Calculated properties

Within r2SCAN+rVV10, ruarsite (RuAsS) in P21/c is found to have a volume of 16.1 Å^3/atom.
trigonal Mo3WHf2N6 in P3m1, #156 (-0.75% biaxial strain in the (0001) plane) was studied in PET-OMAD-S (machine-learned potential), where its volume equals 10.3 Å^3/atom.
Within spline MEAM (force field), open-framework Si (Si24) in Cmcm (-1.5% biaxial strain in the (100) plane) is found to have a volume of 20.6 Å^3/atom. In the lab, unstrained Si (Fd-3m) shows a volume of 20.02 Å³/atom (diffraction).
Cs2SnI6 in Fm-3m (-1% biaxial strain in the (110) plane) was studied in PBE+D3, where its volume equals 46.8 Å^3/atom. As measured, unstrained Cs2SnI6 (Fm-3m) has a volume of 43.67 Å³/atom (293 K, diffraction).
Within PW91, orthorhombic GaCuAsBr in I212121, #24 (-0.75% uniaxial strain along [100]) is found to have a volume of 25.1 Å^3/atom.
alpha-lithium metaaluminate was studied in DFT-PBEsol, where its volume equals 8.0 Å^3/atom. As measured, LiAlO2 (P41212) has a volume of 10.43 Å³/atom (345 K, diffraction).
tetragonal AlMgNi6C2 in P4/mmm, #123 was studied in DFT-PBE, where its volume equals 10.9 Å^3/atom.
Within DFT-PBE, Pd8PI in P-4 is found to have a volume of 16.6 Å^3/atom.
LiAgB2Si2 in P-3m1 was studied in SCAN, where its volume equals 13.4 Å^3/atom.
Within PET-OMAD-S (machine-learned potential), Ti2Nb3CN4 in Immm is found to have a volume of 10.2 Å^3/atom.
Within DFT (LDA), B2 AlSc in Pm-3m, #221 is found to have a volume of 18.0 Å^3/atom.
tetragonal SnZrSe4 in I-4, #82 (+4.5% biaxial strain in the (110) plane) was studied in DFT-PBEsol, where its volume equals 31.9 Å^3/atom.
Within DFT-PBEsol, orthorhombic zirconium diphosphide in Pnma, #62 is found to have a volume of 16.2 Å^3/atom. Experimentally, it has a volume of 16.69 Å³/atom (diffraction).
Within DFT-PBE, orthorhombic ZrAl2BaO6 in Imm2, #44 is found to have a volume of 11.3 Å^3/atom.
rhombohedral MgGeSn2O6 in R3, #146 was studied in MACE-MPA-0 (machine-learned potential), where its volume equals 12.7 Å^3/atom.
Within DFT-r2SCAN, trigonal Si3C in P3m1, #156 (+2.4% biaxial strain in the (0001) plane) is found to have a volume of 15.7 Å^3/atom.
monoclinic SnSiS2Te2 in Pm, #6 was studied in PBE+D3(BJ) (remark: doubtful), where its volume equals 24.2 Å^3/atom.
orthorhombic Hf3N2O3 in Cmcm, #63 was studied in DFT-r2SCAN, where its volume equals 13.9 Å^3/atom.
Within DFT (LDA), antifluorite potassium chloroplatinate is found to have a volume of 23.1 Å^3/atom. Experimentally, K2PtCl6 (Fm-3m) has a volume of 25.08 Å³/atom (22 K, diffraction).
cubic inverse perovskite Ca3SiO was studied in SevenNet-l3i5 (machine-learned potential), where its volume equals 21.1 Å^3/atom. Experiment gives Ca3SiO (Pnma) a volume of 20.98 Å³/atom (diffraction).
Within DFT-r2SCAN, cubic W3Nb in Fm-3m, #225 is found to have a volume of 16.4 Å^3/atom.
trigonal W4S3Se4Te in P3m1, #156 (at 2 GPa) was studied in GFN1-xTB (tight binding), where its volume equals 17.6 Å^3/atom.
Within DFT-PBE, cubic Al2NiCo in Fm-3m, #225 is found to have a volume of 11.9 Å^3/atom.
orthorhombic PdNbSi2 in Pmma, #51 was studied in PET-OMat-S (machine-learned potential), where its volume equals 15.3 Å^3/atom.
Cd2MgMoO6 in I4/m was studied in PET-OMat-S (machine-learned potential), where its volume equals 11.9 Å^3/atom.
Within DFT-PBE, tetragonal Ta2ZrHfO8 in P-4m2, #115 is found to have a volume of 11.0 Å^3/atom.
orthorhombic Ga2TeSe in Fmmm, #69 was studied in DFT-PBE, where its volume equals 26.6 Å^3/atom.
tetragonal TiSnBa2O6 in P4/mmm, #123 (at 2 GPa) was studied in rigid-ion Morse (force field), where its volume equals 13.3 Å^3/atom.
Within MACE-MPA-0 (machine-learned potential), MgTiS3 in Cm is found to have a volume of 20.1 Å^3/atom.
tetragonal AlGa2In3As6 in P-4m2, #115 was studied in PET-OMAD-S+D3(BJ) (machine-learned potential), where its volume equals 24.6 Å^3/atom.
Within PET-OMat-S (machine-learned potential), Na3Hg in Fm-3m (at 4.5 GPa) is found to have a volume of 23.2 Å^3/atom.
Fe5Co3 in C2/m (+1.2% biaxial strain in the (001) plane) was studied in MEAM (force field), where its volume equals 11.7 Å^3/atom.